Computed values

crystal & symmetry & case & functional & calculated band gap [eV] & measured \\
\hline
WPd$_{3}$ & I4/mmm & +2% uniaxial deformation along [110] & HSE & 0.00 & - \\
27R-SiC & - & -0.8% equibiaxial strain in (0001) & LAK & 2.80 & unstrained SiC (phase not stated): band gap = 2.3 eV (298 K, one of two polymorphs) \\
Hf3Ge & Pm-3m & - & r²SCAN & 0.00 & Hf3Ge (P42/n): band gap = 0 eV (metallic, no gap) \\
TlIn$_{4}$Br$_{5}$ & Immm & - & GGA-PBEsol & 0.95 & - \\
SrMn$_{2}$NAs & Cmcm & using the CaMn$_{2}$NAs cell parameters & SOGGA & 0.00 & - \\
BaAg$_{2}$HfSe$_{4}$ & I222 & - & DD-r2SCANH+SOC & 1.61 & - \\
CaNiRuSi$_{2}$ & I$\bar{4}$m2 & using the CaPdRuSi$_{2}$ cell parameters & r2SCAN-L & 0.00 & - \\
rutile GeO$_{2}$ & P4$_{2}$/mnm & +1% uniaxial deformation along [110] & r²SCAN & 2.46 & unstrained GeO2 (rutile, P42/mnm): band gap = 4.68 eV (10 K, optical absorption) \\